Simulation summary

formula, space group, case, method, remark, result, experiment
HfNbSi (hafnium niobium silicide), Pnma, -, MACE-MPA-0 (machine-learned potential), -, incompressibility 169 GPa, -
In3GaO6 (indium gallium oxide), R3, "(0001) biaxial strain, ε = +2.4%", HSEsol, -, calculated energy band gap 2.27 eV, -
MgZnO2 (magnesium zinc oxide), P3m1, [11-20] axis strained uniaxially by +1.5%, PBEsol, without LO-TO splitting, maximum zone-center phonon frequency (no LO-TO splitting) 535 cm^-1, -
Ge4SSeTe2, Pm, "(010) biaxial strain, ε = -1%", PBEsol, -, lattice parameter a 4.109 Å; lattice constant b 4.023 Å; c-axis lattice parameter 11.34 Å; ρ 5.822 g cm⁻³; mean NN distance 2.656 Å; minimum first-shell coordination distance d_min of Se 2.633 Å, -
Mg2TlAlI8 (magnesium thallium aluminum iodide), Cmmm, -, PBE+D4, -, electron band mass 0.47 m₀, -
CdMg4SSe4, Imm2, -, PET-MAD-S 1.6 (machine-learned potential), -, frequency of the lowest Γ-point optical mode (negative values denote imaginary frequencies) 47.55 cm^-1, -
SnSi3 (tin silicide), R3m, -, PBEsol, -, volume per atom 23.3 Å³ per atom, -
scandium tantalate, P-1, -, SevenNet-l3i5 (machine-learned potential), -, frequency of the lowest Γ-point optical mode (negative values denote imaginary frequencies) 104.8 cm^-1, -
PbFI, P4/nmm, -, WC, doubtful: it relaxed to a cell whose proportions differ from the given one's by over 8%, volume per atom 26.0 Å³ per atom, "volume 26.33 Å³/atom (293 K, diffraction)"
wurtzite magnesium telluride, -, "(0001) biaxial strain, ε = -0.5%", HSE06, -, calculated minimum direct energy gap 3.146 eV, "unstrained MgTe (β, wurtzite, P63mc): band gap 3.49 eV (direct)"
MgCuO2 (magnesium copper oxide), R-3m, -, MACE-MPA-0 (machine-learned potential), -, frequency of the lowest Γ-point optical mode (negative values denote imaginary frequencies) 151.5 cm^-1, -
alpha-magnesium bismuthide, -, -, PBE, -, ΔH_f -0.21 eV atom⁻¹, "formation enthalpy -30.3 kcal/mol, or -0.263 eV/atom (298 K)"
chalcopyrite LiInTe2, I-42d, +3% biaxial strain in the (001) plane, SevenNet-l3i5 (machine-learned potential), -, volume per atom 35.0 Å³ per atom, -
hexagonal graphite (carbon), -, -, r2SCAN+rVV10, without LO-TO splitting, maximum zone-center phonon frequency (no LO-TO splitting) 1602 cm^-1, "highest zone-centre phonon 1588 cm⁻¹ (graphite, E2u intralayer mode, IR active, infrared reflectance)"
cobalt disilicide, Fm-3m, with the lattice vectors of RuSi2, PBE, -, net magnetization 0.00 μ_B/atom, -
Hf5NbC3N3, P3m1, "(0001) biaxial strain, ε = +0.5%", CHGNet 0.3.0 (machine-learned potential), -, E_strained − E_unstrained 0.673 meV atom⁻¹; direction-averaged in-plane stress σ_ip (positive for tension) 1.798 GPa, -